## PrMnO2S in P4/mmm
PET-OMat-S (machine-learned potential) results
atomic volume: 15.1 Å³ per atom

## CdHgCl4 in C2/m
PBE+D3(BJ) results
atomic volume: 25.6 Å³ per atom

## cubic MgZrF6
GGA-PBE results
atomic volume: 16.3 Å³ per atom

## AgAlSSe in Cc
r²SCAN results
atomic volume: 22.8 Å³ per atom

## Ag
EAM (force field) results
atomic volume: 17.1 Å³ per atom
observed: volume 17.05 Å³/atom (293 K, diffraction)

## Cd2ZnTe3 in P3m1
GGA-PBE results
atomic volume: 34.0 Å³ per atom

## Sr2PbSn3O9 in P4/mmm, pressurized to 4.5 GPa
r²SCAN results
atomic volume: 13.2 Å³ per atom

## ZrHfS4 in R-3m
PET-OMat-S (machine-learned potential) results
atomic volume: 19.3 Å³ per atom